Calculated properties

1. SnGe11Si2 in Cm: DFT-r2SCAN lattice parameter a 6.984 angstrom, b-axis length 4.032 angstrom, cell parameter along the c axis 23.19 angstrom
2. BiSc2S in #166: rev-vdW-DF2 average DOS within approximately ±0.2 eV of the Fermi level 0.546 states/eV per atom, average electron speed at the Fermi level 4.220 10⁵ m/s
3. X2-Sc2SiO5 in #15, neutral Si interstitial, 32-atom simulation cell: GW (G0W0 from PBEsol) theoretical HOMO-LUMO gap 3.020 eV
4. Fe6MgP4 in #187, Zn replacing Fe (11-fold site), 8.33% Zn doping: WC average DOS within approximately ±0.4 eV of the Fermi level 0.876 states/eV per atom, electron spin polarization in an energy window around E_F -22.66 %, net μ_spin per cell 5.917 μ_B, largest atomic spin magnetic moment 1.553 μ_B
5. ScTi4Ir5 in P4/mmm: DFT-PBEsol minimum optical phonon frequency ω_min at the Γ point (imaginary modes negative) 43.04 cm⁻¹
6. CrSb3S8 in #166: PBEsol+DMFT largest long-lived d-shell local moment in the paramagnetic state 2.452 μ_B, max. d-shell μ_inst 2.903 μ_B
7. Ag2SrTe2 (11-20) surface in #164, film 11.6 angstroms in thickness: HISS theoretical lowest direct band-gap energy E_dir 2.217 eV
8. Pt3SeTe5 in #157: DFT-r2SCAN lattice parameter a 6.926 angstrom, cell parameter along the c axis 5.478 angstrom, calculated density 9.502 g/cm³, avg. NN distance r_NN 2.650 angstrom, shortest interatomic contact 2.595 angstrom
9. Pd6BC in #149: DFT-r2SCAN E_f -0.1 eV/atom
10. Ga5PtRh4 (110) surface in #123, film 4.1 angstroms in thickness: DFT-PBEsol surface formation energy 1.6 J m-2
11. In4Mo2Sc in #139: MACE-MPA-0 (machine-learned potential) E_f 0.1 eV/atom
12. Cu5P2 (110) surface in #72, film 10.2 angstroms in thickness: DFT-HSE06 theoretical bandgap 0.0 eV
13. Sc6SiSe5 in C2/m, (010) surface, 17.2 Å film: DFT-HSE06 average DOS within approximately ±0.2 eV of the Fermi level 0.425 states/eV per atom
14. Cd3Mg2Te5 in #44: DFT-HSE06 E_f -0.8 eV/atom
15. A-type Y2O3 in #164, Ru replacing Y, sublattice concentration 1/12: DFT-r2SCAN theoretical largest spacing between adjacent energy levels near the Fermi level 1.541 eV, theoretical HOMO-LUMO gap 0.000 eV [observed: undoped Y2O3 (Ia-3): band gap = 5.6 eV (approximate)]
16. Sn4CuCo (101) surface in #123, film 3.6 angstroms in thickness: DFT-PBEsol net magnetization 0.1 μB/atom
17. HfGeO4 in I41/a, H substituting for O, 1 in 16: DFT-r2SCAN substitutional energy 5.5 eV
18. ErKTe2 in #166: PET-OMat-S (machine-learned potential) volume per atom 36 Å³ per atom [observed: volume = 34.06 Å³/atom (diffraction)]
19. InGa3AlP3As2 in C222: DFT-r2SCAN volume per atom 22 Å³ per atom
20. Zr2Hf2P3O in #65: GAM average DOS within approximately ±0.4 eV of the Fermi level 0.531 states/eV per atom
21. GaAlAsSb in Pmm2, (010) surface, 10.5 Å film: r2SCAN+D3(BJ)-ATM electron affinity χ 4.2 eV
22. W4V2Hf3 in #71: PET-MAD-S 1.6 (machine-learned potential) Hill-averaged shear modulus G_H 65.05 GPa, E_Hill 171.2 GPa, highest Γ-point phonon frequency of the simulation cell 248.0 cm⁻¹, alloy formation enthalpy from the I4/mmm parent compounds Hf5W4 and V5W4 0.105 meV/atom, ν_H 0.316, longitudinal wave speed c_L in a polycrystal 4.049 km s⁻¹
23. stannite ZnCu2SiTe4, Sn replacing Si, sublattice concentration 1/4: DD-RSH-CAM theoretical largest spacing between adjacent energy levels near the Fermi level 0.930 eV, theoretical HOMO-LUMO gap 0.930 eV [observed: undoped ZnCu2SiTe4 (stannite, I-42m): band gap = 1.47 eV (300 K, direct)]
24. In2PSb, film with its surfaces parallel to the (110) planes, thickness ~9 Å, N replacing the outermost P atoms: HISS ionization potential (IP) 5.3 eV
25. MnCdAl4O8 in F-43m: TM E_f -2.6 eV/atom
26. Mo2V6Nb (001) surface in #12, film 8.7 angstroms in thickness: DFT-r2SCAN work function Φ 3.7 eV
27. InZn2Y8 in #12: DFT-HSE06 (remark: doubtful: it includes the strain energy of another functional's geometry) E_f -0.3 eV/atom
28. Rh3RuHf4 (100) surface in #139, film 6.8 angstroms in thickness: HISS work function Φ 4.2 eV
29. Bi2Zn2Ba in #164: DFT-HSE06 theoretical bandgap 0.0 eV
30. Au5Ag3In6Sn2 in Pmm2, neutral In-on-Ag antisite (site 3 of 3), 32-atom cell, from the pure elements: PET-MAD-S 1.6 (machine-learned potential) formation enthalpy 0.3 eV
31. WVNb2C3 in #160, neutral Nb monovacancy (3-fold site), 28-atom simulation cell: DFT-r2SCAN average displacement of first-nearest-neighbor atoms away from the defect site -0.059 angstrom, maximum host-atom displacement 0.102 angstrom
32. CdBeSSe in #156: DFT-PBEsol theoretical largest spacing between adjacent energy levels near the Fermi level 1.027 eV, theoretical HOMO-LUMO gap 1.027 eV